According to PBEsol, GaIn3As2Sb2 on +0.9%-strained GaInAs2 (cation first) has a magnitude of the barrier-layer strain ε_b of 4.39 %.
According to r²SCAN, orthorhombic CaNiSi in Pnma has a computed band-gap energy of 0.00 eV.
According to HSE06, zincblende beryllium selenide in F-43m has a net magnetic moment μ of 0.00 μB/atom.
At the BEEF-vdW level, CsRbF2 in P4/mmm shows a formation energy of -2.79 eV per atom.
According to r2SCAN+U, La2NiO4 in Immm has a volume of 14.5 Å3/atom. Measurements on La2NiO4 (Cmce) find a volume of 13.46 Å³/atom (diffraction).
According to r²SCAN, monoclinic Ca4PtO6 in C2/m has a net magnetic moment μ of 0.00 μB/atom.
According to PBEsol Born-Oppenheimer dynamics, GaSb (Tl knock-on, strain +2%) has a displacement threshold T_d of 5.60 eV.
According to VASP (RPBE), +1%-strained Pd/Pt(111) at 150 °C has a d-band center of -1.60 eV, a lowest exchange energy E_ex with the second layer of -0.04 eV, a frequency of the M–CO stretching mode for atop-bound CO of 450 cm⁻¹ and a temperature for thermal desorption of 451 K.
According to r2SCAN+rVV10, orthorhombic RaAuAs(100) surface in Cmcm has a γ_surf of 0.52 J/m^2.
At the r²SCAN level, Ba2Sc3Rh9 in P4/mmm shows a formation energy of -0.29 eV per atom.
According to HSE06, BaSeS in Cc has a computed band-gap energy of 2.14 eV.
According to r2SCAN+rVV10, orthorhombic ScVSb in Cmcm has a computed band-gap energy of 0.00 eV.